Calculated properties

HSE predicts that Sb replacing Hg in LiHg2TlS4 in I-42m (1 in 8) has a calculated widest gap near the Fermi level of 0.719 eV and a calculated gap between filled and empty levels of 0.000 eV.
GGA-PBEsol gives In4PAs2Sb in I-42m a lowest optical phonon at the zone centre (negative if imaginary) of 46.65 cm⁻¹.
HSE predicts that HgGeSb2 in I-42d has a formation energy of 0.04 eV/atom.
r²SCAN+D3(BJ)-ATM gives Li substituting for Si in CuSiO3 in Pmma (12.5% Li) (remark: not the ground state) a calculated gap between filled and empty levels of 0.000 eV.
rev-vdW-DF2 gives Ba2SnPbRh2Ge4 in Amm2 a density of states within about 0.4 eV of the Fermi level of 0.439 states/eV per atom.
r²SCAN+D3(BJ) predicts that neutral Te on the S site (site 3 of 3) in Mo3ReS6Te2 in Pmm2 (24-atom cell) has a density of states within about 0.4 eV of the Fermi level of 0.224 states/eV per atom.
OFR2 predicts that Pt substituting for Au in B11 TiAu in P4/nmm (1 in 16) has a density of states within about 0.4 eV of the Fermi level of 0.600 states/eV per atom.
PET-MAD-S 1.6 (machine-learned potential) predicts that In3S4 in Fd-3m has a bulk modulus of 61 GPa.
HSE predicts that W replacing Al in Cr3Si-type Mo3Al (1 in 8) has a density of states within about 0.4 eV of the Fermi level of 0.396 states/eV per atom.
GGA-PBEsol predicts that a neutral Li interstitial in MgCd2SeTe2 in C2 (24-atom cell, from the pure elements) has a formation energy of -0.39 eV.
HSE gives Cd2HgTe3 (100) in Cmc21 (13.8 Å film) a surface energy of 0.20 J/m2.
GGA-PBEsol gives a neutral B interstitial in Ba2Pd6GeAs in R-3m (30-atom cell) a density of states within about 0.4 eV of the Fermi level of 0.384 states/eV per atom.
HSE predicts that the (010) surface of Y3Zn2Si4 in C2/m (8.1 Å film) has a work function of 4.02 eV.
r²SCAN gives W replacing Pt (11-fold site) in Pt2Ge in P31m (1 in 18) a density of states within about 0.4 eV of the Fermi level of 0.312 states/eV per atom.
BLYP gives Fe replacing Ru (next to 7 Ru and 6 Si) in Ru5Si3 in Pbam (1 in 20) (remark: doubtful: the result may owe much to the strain of another method's geometry) a density of states within about 0.4 eV of the Fermi level of 0.719 states/eV per atom.
DFT-LDA predicts that ZrCoGe in Pnma (remark: doubtful: it includes the strain energy of another functional's geometry) has a formation energy of -0.74 eV/atom.
r²SCAN gives neutral Sn on the Si site (site 2 of 7) in GeSi7C7Sn in Cm (48-atom cell) a mean outward shift of the defect site's first shell of neighbours of 0.205 Å and a largest shift of a host atom of 0.218 Å.
r²SCAN predicts that the (010) surface of CuIn3 in P21/m (15.8 Å film) has a density of states within about 0.2 eV of the Fermi level of 0.371 states/eV per atom.
HISS predicts that wolframite-type nickel molybdate in P2/c (remark: not the ground state) has a calculated widest gap near the Fermi level of 3.921 eV, a calculated gap between filled and empty levels of 3.921 eV and a largest spin moment on one atom of 1.773 μB. In the lab, it shows a band gap of 1.7 eV (polycrystal, 295 K, optical reflectance edge). In the lab, NiMoO4 (C2/m) shows an ordered moment of 1.45 μB (for Ni, 1.5 K, neutron powder diffraction).
HSE predicts that SrAu3Sn2 (100) in C2/m (8.3 Å film) has a calculated band gap of 0.00 eV.
HSE predicts that Sc6NiGa2 in P-62m has a density of states within about 0.4 eV of the Fermi level of 0.596 states/eV per atom, a spin polarisation near the Fermi level of 34.74 % and a largest spin moment on one atom of 0.351 μB.
HSE gives In3S in R-3m a volume of 25.5 Å³/atom.
r²SCAN+rVV10 gives Mo3VSe8 in P-6m2 a density of states within about 0.4 eV of the Fermi level of 0.116 states/eV per atom, a spin polarisation near the Fermi level of -19.79 % and a largest spin moment on one atom of 1.089 μB.
SCAN gives zinc blende aluminum arsenide (110) in F-43m (12.1 Å film) a calculated band gap of 1.33 eV. Experimentally, bulk AlAs (zincblende, F-43m) has a band gap of 2.15 eV (298 K).
HSE gives Cd substituting for Zn in Sc2RuZn4 in P4/nmm (1 in 16) a substitution energy of 0.52 eV.
HSE gives Hf replacing Ta (next to 12 Co, 1 Ta and 3 W) in Ta3WCo8 in P3m1 (1 in 9) a substitution energy of -0.13 eV.
HSE predicts that GaAl2Sb3 in Cc has a calculated band gap of 1.55 eV.
GGA-PBEsol gives a (100)-oriented film of La3GeN (about 10 Å thick (on the ordered crystal's own axes)) a calculated band gap of 0.00 eV.
r²SCAN predicts that In2GaP2Sb (010) in Cm (6.3 Å film) has a surface energy of 0.62 J/m2.
WC predicts that ordered Cd0.5Zn0.5S (100) in Pna21 (10.2 Å film) has an electron affinity of 4.30 eV.
GGA-PBEsol predicts that Au replacing Mg in magnesium cyanamide in P63/mmc (1 in 18) has a net spin moment of the cell of 1 μB and a largest spin moment on one atom of 0.383 μB.
r²SCAN predicts that La3LuO6 in Pm has a lattice constant a of 6.056 Å, a lattice constant b of 3.915 Å and a lattice constant c of 6.589 Å.